With rVV10, we obtain for trigonal Sn3GeS6Se2 in P3m1, No. 156 a B0 of 36 GPa.
With rVV10, we obtain for trigonal Pt2Mo2Se7Te in P3m1, No. 156 a B0 of 41 GPa.
With PET-MAD-S 1.6 (machine-learned potential), we obtain for monoclinic Cd3BeTe3S in Cm, No. 8 a B0 of 47 GPa.
Calculations on trigonal CdLaSi2 in P-3m1, No. 164 with HSE06 yield a B0 of 70 GPa.
With rVV10, we obtain for triclinic NbS2IBr in P-1, No. 2 a B0 of 25 GPa.
With rev-vdW-DF2, we obtain for Li2RhSb in F-43m a B0 of 79 GPa.
With PBEsol, we obtain for rhombohedral NbLu2LiO6 in R3, No. 146 a B0 of 72 GPa.
With PBEsol, we obtain for MgAu2Al in P4/mmm a B0 of 110 GPa.
Calculations on orthorhombic MoHfTa2P4 in Pmm2, No. 25 with MACE-MPA-0 (machine-learned potential) yield a B0 of 180 GPa.
Calculations on tetragonal Sc2SbSe in P4/mmm, No. 123 with PBEsol yield a B0 of 79 GPa.
Calculations on tetragonal PdTaGe2 in P4/nmm, No. 129 with PBEsol yield a B0 of 169 GPa.
With PBEsol, we obtain for In3GaAlAs5 in Cm a B0 of 61 GPa.
With PBEsol, we obtain for orthorhombic InAlMn in Imma, No. 74 (remark: not the ground state) a B0 of 84 GPa.
With PET-OMat-S (machine-learned potential), we obtain for Hf2PbSiO8 in Cmm2 a B0 of 193 GPa.
With PBEsol, we obtain for orthorhombic Pd2PtZr in Cmcm, No. 63 a B0 of 212 GPa.
With PBEsol, we obtain for ZnSnCl6 in R-3 a B0 of 29 GPa.
With PBEsol, we obtain for orthorhombic Sn2Cd2La3 in Immm, No. 71 a B0 of 54 GPa.
With Stillinger-Weber (force field), we obtain for monoclinic Zn2HgCdTeSe3 in Cm, No. 8 a B0 of 60 GPa.
With PET-OMAD-S (machine-learned potential), we obtain for rhombohedral Zn2Cd2Be3Se7 in R3m, No. 160 a B0 of 62 GPa.
Calculations on tetragonal VAlNaO4 in I-4, No. 82 with MACE-MPA-0 (machine-learned potential) yield a B0 of 44 GPa.
Calculations on InGa4As2Sb3 in R3m with PBEsol yield a B0 of 55 GPa.
Calculations on tetragonal MgBaSF2 in P4mm, No. 99 with PET-MAD-S 1.6 (machine-learned potential) yield a B0 of 60 GPa.
Calculations on Cu2GaAlO4 in Pmma with PET-OMAD-S (machine-learned potential) yield a B0 of 170 GPa.
With PET-MAD-S 1.6 (machine-learned potential), we obtain for RbAuH2 in R-3m (remark: doubtful: it relaxed to a cell whose proportions differ from the given one's by over 8%) a B0 of 12 GPa.
Calculations on orthorhombic BiCu2Ag in Pmmn, No. 59 with PET-OMat-S (machine-learned potential) yield a B0 of 75 GPa.
With PBEsol, we obtain for tetragonal Zn2Hg2SeTe3 in P-4m2, No. 115 a B0 of 48 GPa.
With HSEsol, we obtain for hexagonal NiRu2Mo in P-6m2, No. 187 a B0 of 302 GPa.
Calculations on TiIr in Pnma with PBEsol yield a B0 of 224 GPa.
Calculations on orthorhombic CaSrBaF6 in Imm2, No. 44 with SevenNet-0 (machine-learned potential) yield a B0 of 61 GPa.
With PET-OMat-S (machine-learned potential), we obtain for tetragonal Zn2Co3Hf in P4/mmm, No. 123 a B0 of 149 GPa.
With PBEsol, we obtain for ScVO4 in Cmcm a B0 of 87 GPa. Experimentally, ScVO4 (zircon, I41/amd) has a bulk modulus of 178 GPa (300 K, high-pressure powder XRD).
Calculations on monoclinic PdCaBa in P21/m, No. 11 with HISS yield a B0 of 18 GPa.